{"compound": "wurtzite InN", "space_group": "P63mc", "method": "PET-OMAD-S (machine-learned potential)", "bulk modulus B [GPa]": 129, "observed": "bulk modulus 126 GPa (powder)"}
{"compound": "fluorite-type PtGa2", "space_group": "Fm-3m", "system": "on the lattice of PtAl2", "method": "MACE-MPA-0 (machine-learned potential)", "bulk modulus B [GPa]": 112}
{"compound": "hexagonal niobium arsenide (NbAs)", "space_group": "P-6m2, hexagonal", "method": "PET-OMAD-S (machine-learned potential)", "bulk modulus B [GPa]": 152, "observed": "NbAs (tetragonal, I41md): bulk modulus 180 GPa (high-pressure XRD)"}
{"compound": "monoclinic Ti2PdNiSi2", "space_group": "P2_1/m, monoclinic", "method": "GGA-PBE", "bulk modulus B [GPa]": 169}